Calculated properties

Task: estimate the r2SCAN result for AsSnSr in P2₁/m, no. 11.
Answer: average volume per atom 29.4 Å³/atom

Q: What does HSE06 give for PbS₂Sn in P2₁/m, no. 11?
A: The theoretical E_gap is 1.12 eV.
In experiments on PbS2Sn (Pnma), the optical gap is 1.05 eV.

Task: estimate the HSEsol result for Cl₅NbRb₂Se in I4mm, no. 107 (external pressure of 2 GPa).
Answer: theoretical minimum direct band gap 2.364 eV

Task: estimate the PBEsol result for AlGa₂Zr in I4̄m2, no. 119.
Answer: bulk modulus 111 GPa

Task: estimate the vdW-DF3-opt1 result for Ta₁₀VZr in C2/m, no. 12.
Answer: DOS within ~0.4 eV of E_F 1.427 states/eV per atom

Q: What does PBEsol give for HfO₄Ta₂ in I4₁/amd, no. 141?
A: The average volume per atom is 10.9 Å³/atom.

Q: What does r2SCAN+D3(BJ) give for Te₂Zr₃ in I4/mmm, no. 139?
A: The average volume per atom is 25.4 Å³/atom.

Q: What does rigid-ion Morse (force field) give for MgO₆SnTiZn in R3, no. 146?
A: The bulk modulus is 153 GPa.

Task: estimate the SevenNet-l3i5 (machine-learned potential) result for MnP-type NiSi in Pnma, no. 62 (+2% [100] uniaxial strain).
Answer: average volume per atom 12.2 Å³/atom
Experimentally, unstrained NiSi (Pnma) has a volume of 12.15 Å³/atom (diffraction).

Q: What does HSE06 give for Hf₂N₃Na in P3̄m1, no. 164 ((0001) biaxial strain, ε_∥ = +1%, ε_⊥ = 0)?
A: The theoretical minimum direct band gap is 3.657 eV, the strain energy is 3.964 meV atom⁻¹ and the mean in-plane normal stress in the tension-positive convention is 4.930 GPa.

Q: What does HSE06 give for Y3Tl3S3TeSe2 in Cm?
A: The harmonic mean of the directional hole effective masses is 0.329 m_0.

Q: What does PET-MAD-S 1.6+D3(BJ) (machine-learned potential) give for Ba2SrO3 in P-3m1?
A: The bulk modulus is 80 GPa.

Task: estimate the r2SCAN+D3(BJ) result for N₂OTe₃ in Cc, no. 9.
Answer: formation energy from the elements 0.38 eV/atom

Task: estimate the PBEsol result for S₂SeSr₂ in C2/m, no. 12 (lattice parameters set to Ba₂SeS₂ values) (remark: without LO-TO splitting).
Answer: highest-frequency Γ mode without LO–TO splitting 225 cm⁻¹

Task: estimate the vdW-DF2 result for Rh₂TaZn in P4/mmm, no. 123.
Answer: elastic modulus C13 130.3 GPa, elastic modulus C33 159.4 GPa, elastic modulus C44 59.59 GPa, Poisson's ratio from the Hill-averaged bulk and shear moduli 0.377, polycrystalline longitudinal sound velocity 4.077 km/s and isotropic aggregate V_S 1.810 km/s

Q: What does r2SCAN give for O₄SeTe in Ima2, no. 46?
A: The theoretical E_gap is 3.41 eV.

Task: estimate the PBEsol result for Ti3Cu4 in I4/mmm (-1% biaxial strain in the (001) plane) (remark: without LO-TO splitting).
Answer: highest-frequency Γ mode without LO–TO splitting 325 cm⁻¹

Q: What does PBEsol give for Cd2Zn3S2Te3 in R3m (at 1 GPa)?
A: The lowest optical-branch frequency at the BZ center (negative for an imaginary mode) is 23.42 cm⁻¹.

Task: estimate the PBEsol result for Ge₂O₈ScTa in I4̄m2, no. 119.
Answer: conduction-band effective mass 1.25 m_0

Q: What does PBEsol give for CoGa₂Se₄ in I4̄2m, no. 121?
A: The maximum spin magnetic moment on a single atom is 2.028 μ_B.

Q: What does WC give for BaMgAu2Sn in F222?
A: The DOS within ~0.4 eV of E_F is 0.491 states/eV per atom.

Task: estimate the r2SCAN-L result for TaO in Fm-3m (on the lattice of TaC).
Answer: DOS within ~0.2 eV of E_F 0.646 states/eV per atom and average Fermi velocity 7.840 10⁵ m/s

Q: What does HSE06 give for BaLaNbO₆Sr in Cm, no. 8?
A: The frequency of the highest optical mode at Γ in the computed cell is 773.8 cm⁻¹.

Q: What does r2SCAN give for AgIn in P6₃/mmc, no. 194?
A: The DOS within ~0.2 eV of E_F is 0.412 states/eV per atom, the average Fermi velocity is 10.80 10⁵ m/s, the ħω_p (directional average) is 8.191 eV, the bare in-plane plasma frequency ω_p,ab is 8.465 eV, the ħω_p,c is 7.613 eV and the bulk resistivity × MFP, directional mean is 9.012 10⁻¹⁶ Ω m².

Q: What does r2SCAN give for AgBiBr₆Li₂ in R3, no. 146?
A: The average volume per atom is 27.6 Å³/atom.

Task: estimate the GAM result for Co₂Hf₂MoTa in Fmm2, no. 42.
Answer: formation energy from the elements -0.05 eV/atom

Task: estimate the PBEsol result for Al₆Sr₂Zn in C2/m, no. 12.
Answer: Debye temperature Θ_D from the average sound velocity 376.4 K

Task: estimate the WC result for L21 Au₂InZr.
Answer: average volume per atom 19.0 Å³/atom
In the lab, it shows a volume of 19.05 Å³/atom (diffraction).

Task: estimate the DD-PBE0 result for HfAuGa in F-43m.
Answer: theoretical minimum direct band gap 1.093 eV

Task: estimate the LDA result for AlInK₂Te₄ in I4̄2m, no. 121.
Answer: Debye temperature Θ_D from the average sound velocity 183.0 K

Task: estimate the PBEsol result for Cd₂MgS₆Zn₃ in P1, no. 1.
Answer: total (electronic + ionic) dielectric constant 8.9

Task: estimate the PBEsol result for O₈P₂SrTa in C2/m, no. 12 (-1% (001) biaxial strain).
Answer: DOS within ~0.4 eV of E_F 0.416 states/eV per atom, strain energy 0.751 meV atom⁻¹ and mean in-plane normal stress in the tension-positive convention -0.896 GPa